KScS2O8 (C2/m) by HSE06 → computed minimum direct energy gap 6.439 eV, median optical transition energy 14.21 eV
MgY2 (I4/mmm), +2.25% biaxial strain in the (100) plane by mTASK → computed band-gap energy 0.00 eV
CdErCsTe3 (Cmcm), uniaxially strained by +0.75% along [001] by SevenNet-l3i5 (machine-learned potential) → total energy per atom referenced to zero strain 0.243 meV/atom, uniaxial stress (tension positive) 0.267 GPa
Ni7Sb (P-6m2) by SevenNet-0 (machine-learned potential) → formation energy from the elements -0.05 eV per atom
SnAu2SrBa (Imm2), Imm2 ordering, 47% unlike pairs by N12 (remark: doubtful: it includes the strain energy of another functional's geometry) → E − E(Imm2 order, 100% unlike pairs) -3.568 meV/atom
LuPd3Au (P-1) by HSE06 (remark: doubtful: it includes the strain energy of another functional's geometry) → energy relative to the ordered Cm structure 14.50 meV/atom
C8H5ClN4 (P-1), (001) biaxial strain, ε = +1% by DD-r²SCANH → computed minimum direct energy gap 5.431 eV
Pb10Ca3Sr3 (C2) by PET-OMat-S (machine-learned potential) (remark: without LO-TO splitting) → highest optical phonon frequency at Γ 136 cm^-1
Al7As3Bi4 (R3m) by HSE06 → computed band-gap energy 0.25 eV
CuMg2As2O8 (P-1) by MS-B86bl → net spin moment 0.08 μ_B/atom
Pd2FeTi (I4/mmm) by PBEsol → computed band-gap energy 0.00 eV
La5P4Sb (C2/m) by PET-OMat-S (machine-learned potential) → arithmetic mean of the Voigt and Reuss shear moduli 36.51 GPa, E_VRH 92.26 GPa, Poisson's ratio (Voigt–Reuss–Hill average) 0.264, longitudinal sound velocity v_l (polycrystalline) 4.601 km s⁻¹, transverse acoustic velocity v_T in polycrystalline form 2.607 km s⁻¹, Debye temperature from elastic wave velocities 280.7 K
GaInSSe (P63mc) by LDA → computed band-gap energy 0.52 eV
Fe3MnGd4Si4 (I-42m) by MS1 (remark: doubtful) → net spin moment 2.68 μ_B/atom
Mo2NbTe6 (C2/m) by rVV10 (remark: doubtful) → DOS within ~0.2 eV of E_F 0.354 states/eV per atom
C6H5NO3 (P21/m) by PET-OMAD-S+D3(BJ) (machine-learned potential) → V/N 9.6 Å³ per atom [experimental value: volume = 9.91 Å³/atom (125 K, diffraction)]